First-principles data

We ran DFT-r2SCAN on RuIr [P-6m2, no. 187] and found that its ΔH_f is -0.03 eV per atom. When MnGeF8 [Imm2] (double counting: following, kelvin: 600) is calculated with PBEsol+DMFT at 600 K, paramagnetic, the maximum persistent local moment μ_loc (one Cartesian component, paramagnetic DMFT) is 3.0 μB and the largest equal-time local moment ⟨m_z²⟩^(1/2) from dynamical mean-field theory (DMFT) is 3.11 μB. We ran r2SCAN+U on Ruddlesden-Popper K3Mn2F7 (element: K) and found that its hull distance of the fully K-depleted structure is -6 meV/atom. When EuZr(PO4)2 [C2/m, no. 12] is calculated with DFT-r2SCAN (remark: the magnetic order is undecided), the magnetization M is 0.58 Bohr magnetons per atom. We ran DFT-r2SCAN on ScGa2 [Cmmm, no. 65] and found that its K_0 is 82 GPa. When Cr2Fe3NiPt2 [Fmmm, no. 69] is calculated with DFT-r2SCAN, the crystal density is 11.48 g/cm^3, the decomposition energy (negative if stable) is 77 meV/atom, the cohesive energy is 4.82 eV per atom and the density of states at the Fermi energy is 0.64 per eV per atom. When Ca2HgPb [Fm-3m, no. 225] is calculated with DFT-PBE, the ΔH_f is -0.61 eV per atom. We ran r2SCAN+U on CuVF8 [C2/m] and found that its decomposition energy (negative if stable) is 15 meV/atom. We ran DFT-PBE on Fe2V2O7 [C2/m, no. 12] and found that its magnetization M is 0.73 Bohr magnetons per atom. When NaTlO2 [R-3m, no. 166] is calculated with AFQMC on cohesion (against r2SCAN), the AFQMC correction to the cohesive energy is 0.05 eV per atom. We ran DFT-HSE06 on MnS (manganese sulfide) [P63mc, no. 186] and found that its average volume per atom is 22.2 Å³/atom. Experimentally, MnS (F-43m) has a volume of 21.95 Å³/atom (diffraction). When SrSn2Cl6 [Amm2, no. 38] is calculated with r2SCAN+rVV10, the theoretical lowest direct bandgap is 3.41 eV. When Ti6OsSi [Pm-3, no. 200] is calculated with DFT-r2SCAN, the magnetization M is 0.50 Bohr magnetons per atom. When AcPt2 [I41/amd, no. 141] is calculated with DFT-r2SCAN, the crystal density is 13.81 g/cm^3, the cohesive energy is 6.07 eV per atom and the density of states at the Fermi energy is 0.437 per eV per atom. When Rb6Cr5S8 [I4mm, no. 107] is calculated with DFT-r2SCAN, the theoretical lowest direct bandgap is 1.61 eV. When BaCr3O6 [C2/m] is calculated with DFT-r2SCAN (remark: the magnetic order is undecided), the magnetization M is 0.00 Bohr magnetons per atom.